Calculated properties

Ag2CdGeSeTe3 (#8) by r²SCAN (remark: without LO-TO splitting) => ω_max(Γ) 239 cm^-1
Ba2SrAl2As4 (barium strontium aluminum arsenide) (#12) by PET-OMAD-S (machine-learned potential) (remark: without LO-TO splitting) => ω_max(Γ) 356 cm^-1
ordered Ge0.125Si0.875 (#8), -1.6% biaxial strain in the (001) plane by r²SCAN (remark: without LO-TO splitting) => ω_max(Γ) 524 cm^-1
V4ReMo3 intermetallic (#69) by HSE06 (remark: without LO-TO splitting) => ω_max(Γ) 321 cm^-1
TiZr2S3Se3 (#156) by HSE06+D3(BJ) (remark: without LO-TO splitting) => ω_max(Γ) 362 cm^-1
ZnLaLuSiO6 (#146) by SevenNet-0 (machine-learned potential) (remark: without LO-TO splitting) => ω_max(Γ) 720 cm^-1
CdZn5S3Se3 (P3m1) by r²SCAN (remark: without LO-TO splitting) => ω_max(Γ) 335 cm^-1
Nb2MoAu2 intermetallic (#139) by MACE-MPA-0 (machine-learned potential) (remark: without LO-TO splitting) => ω_max(Γ) 173 cm^-1
RbNa2H3 (Immm), +1.5% uniaxial strain along [001] by HSE06 (remark: without LO-TO splitting) => ω_max(Γ) 857 cm^-1
zinc-blende BeSe, -1.5% biaxial strain in the (001) plane by r²SCAN (remark: without LO-TO splitting) => ω_max(Γ) 506 cm^-1; vs lab value: BeSe (F-43m): highest zone-centre phonon 501 cm⁻¹ (film, Raman scattering)
WMnFeAl intermetallic (#216), +2% biaxial strain in the (001) plane by GGA-PBEsol (remark: without LO-TO splitting) => ω_max(Γ) 358 cm^-1
LiYSSe (R3m) by GGA-PBEsol (remark: without LO-TO splitting) => ω_max(Γ) 293 cm^-1